Calculated properties

Q: What does r2SCAN give for BePtLa (space group P63/mmc)?
A: The density is 9.26 g/cm³, the cohesive energy is 5.28 eV/atom and the states at Fermi level is 0.60 per eV per atom.

Task: estimate the isotropic Eliashberg theory in PBEsol result for Cu2NaS2 (space group P-3m1).
Answer: superconducting temperature by isotropic Eliashberg theory 0.0 K

Task: estimate the HSE06 result for tetragonal Na3PS4 (space group P-421c).
Answer: computed least direct gap 3.37 eV
When it is measured, the band gap is 4.05 eV (powder, UV-vis diffuse reflectance).

Task: estimate the r2SCAN result for L12 AlZr3.
Answer: net magnetic moment 0.0 μB per atom